First-principles data

At the DD-RSH-CAM level, Y2SnSe4 (space group C2/m) shows a calculated electronic band gap of 1.5 eV.
According to HSE06, BaAuPb₃ (space group I4mm) has a calculated electronic band gap of 0.0 eV.
At the PBEsol level, SnPbGe₃Si₃ (space group Pm) ((001) plane strained biaxially by +0.8%) shows a wavenumber of the lowest-lying optical phonon at the Brillouin zone centre (negative if imaginary) of 37.25 cm⁻¹.
At the PET-OMAD-S (machine-learned potential) level, RuO₂ (space group P4₂/mnm) shows a cell volume per atom of 10 Å^3/atom. Experimentally, RuO2 (P42/mnm) has a volume of 10.45 Å³/atom (diffraction).
At the PBEsol level, Cs₂Rb₆TeSe₃ (space group Fmm2) shows a relative permittivity εr (electronic contribution, averaged over directions) of 3.511 and a static refractive index n(0) averaged over directions of 1.874.
At the optB88-vdW level, TiCo4Ge3 (space group I4/mmm) shows a DOS within ~0.2 eV of EF of 0.931 states/eV per atom, a spin polarisation of the electronic states near the Fermi level of -47.59 % and a largest on-site spin moment of 0.646 μB.
At the r2SCAN level, Ag₂O₃ (space group Fdd2) (uniaxial strain ε = -1.5% along [001]) shows a cell volume per atom of 12 Å^3/atom. In the lab, unstrained Ag2O3 (Fdd2) shows a volume of 12.36 Å³/atom (diffraction).
At the r²SCAN-L level, LaBi₂O₄I (space group P4/mmm) shows a cell volume per atom of 20 Å^3/atom. In experiments on LaBi2O4I (P4/mmm), the volume is 19.32 Å³/atom (diffraction).